First-principles data

compound & symmetry & system & measured & functional & volume [Å³ per atom] \\
\hline
rock-salt TiN & Fm-3m & +1.2% biaxial strain in the (111) plane & unstrained TiN (Fm-3m): volume = 9.49 Å³/atom (diffraction) & MACE-MPA-0 (machine-learned potential) & 10 \\